With revPBE, we obtain for tetragonal ZnLa2BaO5 in I4/mcm, tetragonal an E_form of -2.64 eV/atom.

With BEEF-vdW, we obtain for monoclinic CrS a calculated bandgap energy of 0.00 eV.

With r2SCAN-L, we obtain for zincblende AlSb a volume of 29.5 Å^3/atom. As measured, AlSb (F-43m) has a volume of 28.86 Å³/atom (diffraction).

Calculations on L12 In3Yb with vdW-DF-cx yield a unit cell dimension a of 4.566 Å. As measured, it has a = 4.616 Å (ordered Cu3Au type).

With RPBE, we obtain for orthorhombic GaGd4SbS9 in Aea2, orthorhombic a unit cell dimension a of 13.781 Å, a lattice parameter b of 14.211 Å and a c-axis lattice parameter of 14.558 Å. Measurements on GaGd4SbS9 (Aea2) find a = 13.573, b = 13.896, c = 14.098 Å (293 K, diffraction, on the paper's own axes).

With vdW-DF-cx, we obtain for K2CrO4 in Pnma a volume of 16.7 Å^3/atom. Measurements on it find a volume of 16.84 Å³/atom (diffraction).

Calculations on monoclinic CeNaP2Se6 in P21/c, monoclinic (on the r2SCAN+rVV10 structure) with CAM-B3LYP yield a calculated bandgap energy of 5.72 eV.

With r2SCAN0, we obtain for Ti2GeC MAX phase in P63/mmc a bulk elastic modulus of 182 GPa. When Ti2GeC (P63/mmc) is measured, the bulk modulus is 211 GPa (MAX phase).

Calculations on skutterudite CoAs3 in Im-3 with LAK yield a volume of 18.1 Å^3/atom. In experiments on CoAs3 (Im-3), the volume is 17.26 Å³/atom (diffraction).

Calculations on ThMn12-type Be12Ti with PBE0 yield a G_iso of 152 GPa, a Young's modulus (isotropic average) of 329 GPa, a Poisson's ratio of a randomly oriented polycrystal of 0.0842, an elastic stiffness constant C11 of 379 GPa, an elastic stiffness constant C12 of -0.8 GPa and an elastic stiffness constant C13 of 20.7 GPa. In experiments on it, the shear modulus is 128 GPa (D2b), the Young's modulus is 294.9 GPa (polycrystal, nanoindentation) and the Poisson's ratio is 0.099 (D2b).

Calculations on m-ZrLi2O3 (on the r2SCAN structure) with AFQMC yield a cohesive energy E_coh of 5.95 eV/atom.

With r2SCAN+rVV10, corrected for spin-orbit coupling, we obtain for C1b NiMnSb an E_form of -0.38 eV/atom.

Calculations on SnTi2C MAX phase with RPBE yield a volume of 15.4 Å^3/atom.

With PBE+D3, we obtain for Ni2Mo3O8 in P63mc (remark: D3 may have made this false) a calculated direct band gap of 0.44 eV.

With PBE, we obtain for HgCr2S4 in Fd-3m a unit cell dimension a of 10.330 Å. In experiments on HgCr2S4 (Fd-3m), a = 10.273 Å (spinel, 298 K).

Calculations on trigonal ZrLi2F6 in P-31m, trigonal with r2SCANh yield a highest zone-centre mode frequency (LO/TO splitting included) of 641 cm⁻¹.